{"compound": "V4O7", "space_group": "P-1", "method": "vdW-DF3-opt2", "formation enthalpy [eV atom⁻¹]": -2.5, "observed": "formation enthalpy -2663.6 kJ/mol (298 K)"}
{"compound": "cobalt triantimonide (CoSb3)", "space_group": "Im-3, #204", "method": "RPBE", "formation enthalpy [eV atom⁻¹]": -0.2, "observed": "formation enthalpy -15 kcal/mol (298 K)"}
{"compound": "NaSmP2S6", "space_group": "P2_1/c, #14", "method": "DFT-LDA", "formation enthalpy [eV atom⁻¹]": -1.0}
{"compound": "Ba2GdInSe5", "space_group": "Cmc2_1, #36", "method": "r²SCAN+D4", "formation enthalpy [eV atom⁻¹]": -1.9}
{"compound": "KInS2", "space_group": "C2/c, #15", "method": "BEEF-vdW", "formation enthalpy [eV atom⁻¹]": -1.0}
{"compound": "C-type lutetium oxide", "method": "revPBE+D3", "formation enthalpy [eV atom⁻¹]": -3.5, "observed": "formation enthalpy -1878.2 kJ/mol (298.15 K)"}
{"compound": "manganese phosphorus trisulfide (MnPS3)", "space_group": "C2/m, #12", "method": "MS2", "formation enthalpy [eV atom⁻¹]": -0.6}
{"compound": "Mg7Si4O14(OH)2", "space_group": "C2", "method": "optB88-vdW", "formation enthalpy [eV atom⁻¹]": -2.8}
{"compound": "wolframite nickel tungstate", "method": "r²SCAN+rVV10, corrected for spin-orbit coupling", "formation enthalpy [eV atom⁻¹]": -2.0, "observed": "formation enthalpy -1128.4 kJ/mol (298 K)"}
{"compound": "RhSn2", "space_group": "I4/mcm, #140", "method": "PBE0", "formation enthalpy [eV atom⁻¹]": -0.5}
{"compound": "B2 cesium iodide", "method": "B3LYP", "formation enthalpy [eV atom⁻¹]": -1.7, "observed": "formation enthalpy -337 kJ/mol (298 K)"}
{"compound": "TlHgCl3", "space_group": "Pnma, #62", "method": "MS2", "formation enthalpy [eV atom⁻¹]": -0.8}
{"compound": "CdCl2-type ferrous chloride", "method": "DFT-LDA", "formation enthalpy [eV atom⁻¹]": -0.8, "observed": "formation enthalpy -341.8 kJ/mol, or -1.181 eV/atom (298 K, review of thermochemical data)"}
{"compound": "SmPd2Al3", "space_group": "P6/mmm, #191", "method": "optB88-vdW", "formation enthalpy [eV atom⁻¹]": -0.9}
{"compound": "orthoferrite TmFeO3", "method": "PBE+U", "formation enthalpy [eV atom⁻¹]": -2.8}
{"compound": "post-perovskite CaPtO3", "method": "r²SCANh", "formation enthalpy [eV atom⁻¹]": -1.8}
{"compound": "orthorhombic perovskite barium zirconium sulfide", "method": "PBE+D3", "formation enthalpy [eV atom⁻¹]": -1.9}
{"compound": "RbSn2Br5", "space_group": "I4/mcm, #140", "method": "PBE+D3", "formation enthalpy [eV atom⁻¹]": -1.1}
{"compound": "Cs2CO3", "space_group": "P21/c", "method": "PET-OMat (a learned potential that was trained on PBE), at its own relaxed structure and not DFT's", "formation enthalpy [eV atom⁻¹]": -1.7, "observed": "formation enthalpy -1139.7 kJ/mol (298 K)"}
{"compound": "niobium pentafluoride (NbF5)", "space_group": "C2/m, #12", "method": "DFT-LDA", "formation enthalpy [eV atom⁻¹]": -3.3, "observed": "formation enthalpy -1813.8 kJ/mol (298 K)"}
{"compound": "orthorhombic barium orthosilicate", "space_group": "Pnma, #62", "method": "r²SCAN+D4", "formation enthalpy [eV atom⁻¹]": -3.3, "observed": "formation enthalpy -2272.3 kJ/mol (orthorhombic, 298 K)"}
{"compound": "Ga4SnSe7", "space_group": "Pc, #7", "method": "DFT (PBE)", "formation enthalpy [eV atom⁻¹]": -0.6}
{"compound": "Cr23C6", "space_group": "Fm-3m, #225", "method": "HSE06+D3", "formation enthalpy [eV atom⁻¹]": 0.2, "observed": "formation enthalpy -328.44 kJ/mol, or -0.11738 eV/atom (298 K)"}
{"compound": "calcium zinc oxysulfide (CaZnOS)", "space_group": "P6_3mc, #186", "method": "revPBE", "formation enthalpy [eV atom⁻¹]": -1.8}